Calculated properties

We ran DFT-PBEsol on a Cu_{Co} center (site 3 of 3) in cobalt nickel boride (Co₃NiB₂) (Cmmm) (1 in 18) and found that its unit-cell parameter a is 4.171 Å, its b-axis length is 6.983 Å, its c is 6.938 Å, its mean dopant–neighbour distance over the 15 closest atoms is 2.446 Å and its ΔV_atom/V_atom is 0.235 %.
We ran hybrid DFT (HSE06) on a (110) slab of germanium disulfide-II (7.9 Å film) and found that its EA is 4.36 eV.
When TiNbC2 (R-3m) is calculated with DFT-PBEsol, the density of states within about 0.2 eV of the Fermi energy is 0.312 states/eV per atom and the mean Fermi velocity ⟨vF⟩ is 6.182 10⁵ m/s.
We ran rVV10 on a sheet of Cd2AsPSe6 (R3) (2 layers) (remark: doubtful) and found that its ionization potential is 5.93 eV.
When scandium aluminum gallium oxide (Sc₄Al₃GaO₁₂) (R3) is calculated with DFT-PBEsol, the formation energy is -3.17 eV per atom.
We ran DFT-PBEsol on a (112̄0) slab of alpha-tantalum hemicarbide (6.2 Å film) and found that its density of states within about 0.2 eV of the Fermi energy is 0.965 states/eV per atom.
We ran DFT-PBEsol on AlIn₃Sb₃N (R3m) and found that its calculated bandgap is 0.00 eV.
We ran MACE-MPA-0 (machine-learned potential) on Ti₄TaNbMoAl₉ (Pmmm) and found that its G_VRH is 61.15 GPa, its E_VRH is 161.6 GPa, its largest normal-mode wavenumber at the simulation cell's Brillouin-zone center is 324.6 cm-1 and its E_mix (ref. Ti₄TaNb₂Al₉ and Ti₄TaMo₂Al₉, both Pmmm) is -8.030 meV/atom.
We ran DFT (r2SCAN) on lanthanum aluminum niobium oxide (LaAlNb₂O₈) (Cm) and found that its volume per atom is 14.5 A^3/atom.
When a sheet of MoReS4 (Cm) (3 layers) is calculated with PW91, the electron work function is 4.50 eV.
We ran MACE-MPA-0 (machine-learned potential) on indium gallium aluminum nitride (In₂GaAlN₄) (Pm) and found that its volume per atom is 13.5 A^3/atom.
We ran DFT-PBEsol on a (112̄0) slab of ferroelectric lithium niobate (10.3 Å film) and found that its EA is 3.86 eV. As measured, LiNbO3 (R3c) has an electron affinity of 1.5 eV.
We ran PBE+D3(BJ) on a sheet of Sb2STe2 (R3m) (2 layers) (remark: doubtful) and found that its EA is 3.87 eV.
We ran DFT-PBE on a (100) slab of potassium cadmium antimonide (KCdSb) (P4/nmm) (19.2 Å film) and found that its ionization potential is 3.21 eV.
We ran PET-OMAD-S (machine-learned potential) on the (0001) surface of TaGeSi (P3212) (11.1 Å film) and found that its surface energy σ is 1.97 J/m^2.
When Ni₂GeSi (P2₁/m) is calculated with DFT-PBEsol, the density of states within about 0.2 eV of the Fermi energy is 0.289 states/eV per atom.
When a neutral V_{Cu} center (next to 10 Cu and 2 Ni) in intermetallic NiCu₃ (Cmmm) (32-atom cell) is calculated with DFT-PBEsol, the average displacement of first-nearest-neighbor atoms away from the defect site is -0.030 Å and the largest atomic shift in the host crystal is 0.035 Å.
We ran rVV10 on a 2D form of Mo₂S₃Se (Pm) (2 layers) and found that its calculated bandgap is 0.85 eV. Experimentally, Mo2S3Se (alloy, P63/mmc) has an optical gap of 1.79 eV (1 layer, photoluminescence).
When a (112̄0) slab of intermetallic NiCuAl (P3m1) (6.6 Å film) is calculated with DFT-PBEsol, the electron work function is 4.51 eV.
When the (11-20) surface of Ga5N2P2As (R3m) (3.6 Å film) is calculated with DFT (LDA), the surface energy σ is 0.47 J/m^2.
We ran DFT (LDA) on MnS (R-3m) and found that its calculated width of the largest electronic gap close to EF is 0.530 eV and its calculated energy separation between the highest filled and lowest empty states is 0.530 eV.
When a Sr_{Y} center (site 3 of 5) in lanthanum yttrium oxide (LaY₅O₉) (Cm) (10% Sr) is calculated with DFT-PBE, the calculated width of the largest electronic gap close to EF is 3.913 eV and the calculated energy separation between the highest filled and lowest empty states is 0.000 eV.
When a (010) slab of Ge₂N₂O (Cmc2₁) (11.7 Å film) is calculated with DFT (LDA), the ionization potential is 6.93 eV.
We ran DFT-PBE on a (001) slab of rocksalt hafnium carbide (Fm3̄m) (4.6 Å film) (remark: doubtful) and found that its density of states within about 0.2 eV of the Fermi energy is 0.115 states/eV per atom.
When an Ag_{Zn} center (site 2 of 5) in magnesium zinc oxide (MgZn₅O₆) (P3m1) (1 in 15) is calculated with DFT (LDA) (remark: doubtful: it includes the strain energy of another functional's geometry), the substitutional energy is 4.11 eV.
When a (110) slab of B2 nickel monoaluminide (Pm3̄m) (4.1 Å film) is calculated with DFT (r2SCAN) (remark: doubtful: it includes the strain energy of another functional's geometry), the surface energy σ is 1.87 J/m^2.
When a neutral V_{Se} center (site 3 of 4) in tungsten molybdenum selenide (WMo₃Se₈) (P6̄m2) (36-atom cell, from the pure elements) is calculated with PBE+D3(BJ), the E_form is 3.10 eV.
We ran DFT (r2SCAN) on the (10-10) surface of V2AlC MAX phase (P63/mmc) (7.6 Å film) (remark: doubtful: it includes the strain energy of another functional's geometry) and found that its surface energy σ is 3.26 J/m^2.
We ran WC on a (112̄0) slab of intermetallic TaAl (P6̄m2) (4.4 Å film) (remark: doubtful: it includes the strain energy of another functional's geometry) and found that its surface energy σ is 2.11 J/m^2.
We ran DFT-PBEsol on a thin film exposing the (0001) face of alumina (about 9 Å thick) and found that its ionization potential is 6.68 eV.
When the (11-20) surface of ScZnInO4 (R3m) (5.2 Å film) is calculated with MACE-MPA-0 (machine-learned potential), the surface energy σ is 1.05 J/m^2.
When scandium gallium indium nitride (Sc₃GaIn₂N₆) (Pm) is calculated with RPBE, the calculated bandgap is 1.56 eV.